Computed values

compound & symmetry & case & functional & remark & result & expt. \\
\hline
HgZn3Se4 & P3m1 & Ga substituting for Hg, 1 in 4 & r²SCAN+D4 & - & calculated width of the largest electronic gap close to E$_F$ 0.928 eV; calculated HOMO-LUMO energy gap ΔE$_{HL}$ 0.000 eV & - \\
CaTa$_2$O$_6$ (calcium metatantalate) & No. 12 & - & revPBE0 & - & calculated width of the largest electronic gap close to E$_F$ 6.672 eV; calculated HOMO-LUMO energy gap ΔE$_{HL}$ 6.672 eV & CaTa2O6 (phase not stated): band gap = 4.0 eV \\
SrP & No. 189 & substitutional silicon on the phosphorus site (site 1 of 2), 1 in 18 & CAM-B3LYP & doubtful & calculated width of the largest electronic gap close to E$_F$ 3.060 eV; calculated HOMO-LUMO energy gap ΔE$_{HL}$ 3.060 eV & - \\
RbBrCl$_2$ & No. 166 & substitutional iodine on the bromine site, 1 in 12 & evGW0@PBEsol & - & calculated width of the largest electronic gap close to E$_F$ 5.157 eV; calculated HOMO-LUMO energy gap ΔE$_{HL}$ 5.157 eV & - \\
K$_2$H$_6$SnO$_6$ & No. 148 & - & r²SCAN & - & calculated width of the largest electronic gap close to E$_F$ 4.609 eV; calculated HOMO-LUMO energy gap ΔE$_{HL}$ 4.609 eV & - \\
monoclinic tungstia & No. 14 & substitutional aluminum on the tungsten site (site 2 of 2), 1 in 8 & HSE & doubtful: the cell isn't fully relaxed & calculated width of the largest electronic gap close to E$_F$ 2.563 eV; calculated HOMO-LUMO energy gap ΔE$_{HL}$ 2.563 eV; total spin magnetic moment of the cell 3 Bohr magnetons; largest on-site spin moment 0.855 Bohr magnetons & undoped WO3 (P21/c): band gap = 2.7 eV \\
Tl$_4$ZrTe$_4$ & No. 12 & - & HSE & - & calculated width of the largest electronic gap close to E$_F$ 0.873 eV; calculated HOMO-LUMO energy gap ΔE$_{HL}$ 0.873 eV & - \\
rhombohedral diantimony tritelluride & No. 166 & substitutional gold on the antimony site, 1 in 14 & TM & - & calculated width of the largest electronic gap close to E$_F$ 0.397 eV; calculated HOMO-LUMO energy gap ΔE$_{HL}$ 0.000 eV & undoped Sb2Te3 (tetradymite, R-3m): band gap = 0.3 eV (298 K) \\
SnSb$_2$Te$_4$ & No. 166 & substitutional gold on the tin site, 1 in 4 & optB86b-vdW & - & calculated width of the largest electronic gap close to E$_F$ 0.233 eV; calculated HOMO-LUMO energy gap ΔE$_{HL}$ 0.000 eV & - \\
In$_4$Se$_3$S & No. 187 & substitutional tellurium on the selenium site (site 2 of 3), 1 in 18 & HSE06+D3(BJ) & - & calculated width of the largest electronic gap close to E$_F$ 1.231 eV; calculated HOMO-LUMO energy gap ΔE$_{HL}$ 1.231 eV & - \\
Ag$_8$Hg$_4$Sn$_4$S$_{11}$ClSe$_4$ & No. 8 & - & HSE & - & calculated width of the largest electronic gap close to E$_F$ 0.685 eV; calculated HOMO-LUMO energy gap ΔE$_{HL}$ 0.000 eV & - \\
ScSb3Se3Te3 & Cm & - & HSE06+D3 & - & calculated width of the largest electronic gap close to E$_F$ 0.632 eV; calculated HOMO-LUMO energy gap ΔE$_{HL}$ 0.632 eV & - \\
AlSeI & C2/m & Cl substituting for I, 1 in 12 & HSE06+D3(BJ) & - & calculated width of the largest electronic gap close to E$_F$ 2.767 eV; calculated HOMO-LUMO energy gap ΔE$_{HL}$ 2.767 eV & - \\
RbLiCl$_2$ & No. 63 & neutral chlorine on the lithium site, 48-atom cell & GW (G0W0 from r²SCAN) & doubtful & calculated width of the largest electronic gap close to E$_F$ 5.437 eV & - \\
GaN (gallium mononitride) & No. 136 & - & HSE & - & calculated width of the largest electronic gap close to E$_F$ 3.192 eV; calculated HOMO-LUMO energy gap ΔE$_{HL}$ 3.192 eV & GaN (P63mc): band gap = 3.34 eV \\
2H-gallium monosulfide & - & substitutional chromium on the gallium site, 1 in 16 & HSE06+D3(BJ) & - & calculated width of the largest electronic gap close to E$_F$ 0.608 eV; calculated HOMO-LUMO energy gap ΔE$_{HL}$ 0.000 eV; total spin magnetic moment of the cell 3 Bohr magnetons; largest on-site spin moment 3.320 Bohr magnetons & undoped GaS (P63/mmc): band gap = 2.5 eV \\
MgCdHg$_2$Se$_4$ & No. 156 & - & sX-LDA & - & calculated width of the largest electronic gap close to E$_F$ 0.617 eV; calculated HOMO-LUMO energy gap ΔE$_{HL}$ 0.617 eV & - \\
Mg$_2$Zn$_4$Se$_3$Te$_3$ & No. 8 & - & HSE & - & calculated width of the largest electronic gap close to E$_F$ 2.172 eV; calculated HOMO-LUMO energy gap ΔE$_{HL}$ 2.172 eV & - \\
PtGeS$_2$Se & No. 12 & - & r²SCAN+rVV10+SOC & - & calculated width of the largest electronic gap close to E$_F$ 1.079 eV; calculated HOMO-LUMO energy gap ΔE$_{HL}$ 1.079 eV & - \\
BaCaZnTe$_3$ & No. 63 & - & HSE & - & calculated width of the largest electronic gap close to E$_F$ 2.111 eV; calculated HOMO-LUMO energy gap ΔE$_{HL}$ 2.111 eV & - \\
YSc$_2$InN$_4$ & No. 12 & - & DD-RSH-CAM & - & calculated width of the largest electronic gap close to E$_F$ 2.007 eV; calculated HOMO-LUMO energy gap ΔE$_{HL}$ 2.007 eV & - \\
Cd3Zn4S4Se3 & R3m & neutral Zn-on-Cd antisite (site 2 of 3), 42-atom cell & HSE & - & calculated width of the largest electronic gap close to E$_F$ 1.932 eV; calculated HOMO-LUMO energy gap ΔE$_{HL}$ 1.932 eV & - \\
SnGe$_2$Si$_3$N$_8$ & No. 160 & neutral germanium on the silicon site, 28-atom cell & SCAN & - & calculated width of the largest electronic gap close to E$_F$ 2.931 eV; calculated HOMO-LUMO energy gap ΔE$_{HL}$ 2.931 eV & - \\
Zn3AsBr2I & Pm & - & HSE & - & calculated width of the largest electronic gap close to E$_F$ 2.350 eV; calculated HOMO-LUMO energy gap ΔE$_{HL}$ 2.350 eV & - \\